layered hexagonal AlN (P63/mmc), (10-10) surface, 14.3 Å film / DFT-PBE / theoretical smallest valence-to-conduction band gap at the same k-point 1.752 eV [experimental value: AlN (F-43m): smallest direct gap 5.93 eV (film, spectroscopic ellipsometry)]
InAlN2 (Pna21), (010) surface, 10.0 Å film / DFT-PBEsol / electron affinity 4.3 eV
Ga3Al3As5Sb (P1, triclinic), neutral Sb-on-Al antisite defect (site 2 of 3), 24-atom supercell / DFT (r2SCAN) / total spin moment m_s of the cell 0.001 μ_B / maximum site-projected spin moment 0.000 μ_B
AlB2P2As (P3m1), (11-20) surface, 8.3 Å film / DFT-PBEsol / average nearest-neighbor distance 2.048 Å / geometric slab thickness excluding atomic radii 8.232 Å / shortest nearest-neighbor distance 1.908 Å